Calculated properties

When rutile germania (P42/mnm) is calculated with BEEF-vdW, the volume is 9.8 Å³ per atom. As measured, it has a volume of 9.26 Å³/atom (diffraction).
When antifluorite lithium selenide is calculated with LAK, the energy of formation is -1.38 eV per atom. In the lab, it shows a formation enthalpy of -420 kJ/mol (298 K, thermochemical tables).